First-principles data

Q: What does mBJ give for Sn₃Si₂GeO₁₂ (P1, No. 1)?
A: The calculated smallest direct gap is 4.468 eV.

Q: What does PBE give for AgIn (P6̄m2, No. 187) (+4.5% biaxial (0001) strain at constant perpendicular cell length)?
A: The calculated band gap is 0.00 eV.

Q: What does MACE-MPA-0 (machine-learned potential) give for CdPbSeTe (R3m, No. 160)?
A: The shear modulus (Hill average) is 14.89 GPa, the Young's modulus (Hill average) is 39.49 GPa, the elastic constant C11 is 60.45 GPa, the elastic constant C12 is 32.67 GPa, the elastic constant C13 is 25.59 GPa and the elastic constant C33 is 53.15 GPa.

Q: What does AM05 give for rock-salt HfC (Fm-3m) (+1.5% biaxial strain in the (110) plane)?
A: The density of states within about 0.2 eV of the Fermi level is 0.146 states/eV per atom.

Task: estimate the SevenNet-l3i5 (machine-learned potential) result for K₂AgSbBr₆ (Fm3̄m, No. 225) (under 2 GPa pressure).
Answer: volume 33.1 Å³ per atom

Task: estimate the PBEsol result for Fe₄ZnB₄Si (Cmmm, No. 65) (ISPIN = 1).
Answer: lattice constant a 3.024 Å, lattice constant b 10.59 Å, lattice constant c 5.314 Å, density 7.030 g/cm³ and mean distance to the nearest neighbour 1.974 Å

Q: What does HSE06+D3(BJ) give for Mg₄SnGeSi₂N₈ (P1, No. 1) (uniaxially strained by +2% along [001], zero transverse strain)?
A: The calculated smallest direct gap is 4.051 eV.

Task: estimate the GLLB-SC result for CdZn2S2Se (Imm2).
Answer: calculated band gap 2.38 eV

Task: estimate the LDA result for a two-dimensional crystal of LiCuBr₂ (+1% in-plane uniaxial strain perpendicular to the shortest lattice vector, other dimensions fixed).
Answer: energy relative to the unstrained cell 0.032 meV/atom and uniaxial stress, positive in tension 0.173 N/m

Task: estimate the MS2 result for boron nitride (P6̄m2, No. 187).
Answer: density of states within about 0.2 eV of the Fermi level 0.198 states/eV per atom, mean Fermi velocity 9.115 10⁵ m/s and energy relative to the wurtzite structure 2681 meV/atom

Q: What does PBE give for Mn₃SnN (R3̄m, No. 166) (under 16 GPa pressure)?
A: The net magnetic moment is 0.00 μB per atom.
In the lab, Mn3SnN (perovskite, Pm-3m) at ambient pressure shows a saturation moment per atom of 0.396 μB (ferromagnetic, per Mn atom).

Q: What does rev-vdW-DF2 give for CuInSn (I4mm, No. 107)?
A: The density of states within about 0.2 eV of the Fermi level is 0.454 states/eV per atom.

Q: What does LDA give for Bi₃InSe₃Te₃ (R3m, No. 160)?
A: The calculated band gap is 0.17 eV.

Q: What does HSE06 give for a two-dimensional crystal of SnSiSSe₃ (remark: doubtful)?
A: The ionization potential is 6.10 eV.

Task: estimate the PET-MAD-S 1.6 (machine-learned potential) result for GeBi₂Se₂Te₂ (Imm2, No. 44) (remark: without LO-TO splitting).
Answer: highest zone-center phonon frequency 215 cm⁻¹

Task: estimate the r2SCAN result for Zr₂Ti₂Hf₃Si₅ (C2, No. 5) (under 6 GPa pressure).
Answer: lattice constant a 9.416 Å, lattice constant b 8.394 Å, lattice constant c 5.121 Å, density 7.829 g/cm³, mean distance to the nearest neighbour 2.688 Å and shortest distance from Si to its first shell of neighbours 2.620 Å

Q: What does LDA give for PdO8ICl (R3) (on the lattice of NiO8ICl)?
A: The calculated smallest direct gap is 0.158 eV.

Q: What does LDA give for PbWSe₄ (P2/m, No. 10) (remark: doubtful: it includes the strain energy of another functional's geometry)?
A: The formation energy is -0.22 eV per atom.

Task: estimate the PET-OMAD-S (machine-learned potential) result for InGaSe₂ (P4/mmm, No. 123) (+1.5% equibiaxial strain in (001)).
Answer: volume 22.8 Å³ per atom

Task: estimate the PBEsol result for PbSnSTe (R3m, No. 160) (+1.2% equibiaxial strain in (0001)).
Answer: energy relative to the unstrained cell 1.777 meV/atom and mean in-plane stress, positive in tension 0.862 GPa

Q: What does MACE-MPA-0 (machine-learned potential) give for Ru2Ga (Cmmm)?
A: The highest zone-centre vibration of the computed cell is 147.6 cm⁻¹.

Q: What does PET-OMat-S (machine-learned potential) give for Co₃ZnF₈ (P2/m, No. 10) (ε_[010] = +3%, uniaxial)?
A: The volume is 12.2 Å³ per atom.

Q: What does MS2 give for hcp Ta (P63/mmc)?
A: The density of states within about 0.2 eV of the Fermi level is 1.240 states/eV per atom, the mean Fermi velocity is 4.832 10⁵ m/s and the energy relative to the bcc structure is 298.1 meV/atom.

Task: estimate the PBE result for a two-dimensional crystal of HfTiS₂Se₂.
Answer: lattice constant a 3.601 Å, lattice constant b 6.230 Å, mean distance to the nearest neighbour 2.509 Å, height between the outermost atoms 3.028 Å, shortest distance from Se to its first shell of neighbours 2.575 Å and longest distance from Se to its first shell of neighbours 2.684 Å

Q: What does SevenNet-l3i5 (machine-learned potential) give for Au₃NiCu₄Sn₄ (Amm2, No. 38)?
A: The formation energy is -0.08 eV per atom.

Q: What does WC give for Pb (Fm-3m) (at 3 GPa)?
A: The density of states within about 0.2 eV of the Fermi level is 0.471 states/eV per atom, the mean Fermi velocity is 14.86 10⁵ m/s, the Drude plasma energy (mean over directions) is 9.936 eV and the resistivity times mean free path, ρλ (mean over directions) is 7.590 10⁻¹⁶ Ω m².
As measured, Pb (Fm-3m) at ambient pressure has a plasma energy of 7.36 eV (from a Drude fit to permittivity).

Q: What does revTPSS give for wurtzite indium phosphide?
A: The volume is 25.9 Å³ per atom.
In experiments on InP (F-43m), the volume is 25.27 Å³/atom (diffraction).

Q: What does HSE06@PBE give for a sheet of In3AlGa2Se6 (+2.4% biaxial strain in its plane)?
A: The calculated smallest direct gap is 2.182 eV.

Q: What does PBEsol give for Zr₃Mo₂N₅ (R3̄m, No. 166)?
A: The volume is 11.0 Å³ per atom.

Q: What does PET-OMat-S (machine-learned potential) give for WMoS₂Te₂ (P3m1, No. 156) (remark: doubtful: it includes the strain energy of another functional's geometry)?
A: The formation energy is -0.45 eV per atom.

Q: What does r2SCAN give for a two-dimensional crystal of cadmium iodide (remark: doubtful)?
A: The hole mass (harmonic mean over directions) is 0.719 m_e.

Q: What does PBEsol give for GeSi₃O₈ (Cmmm, No. 65) (+1.6% equibiaxial strain in (001))?
A: The lattice constant a is 6.084 Å, the lattice constant b is 6.131 Å, the lattice constant c is 5.420 Å, the density is 4.679 g/cm³, the mean distance to the nearest neighbour is 1.778 Å and the shortest distance from Si to its first shell of neighbours is 1.761 Å.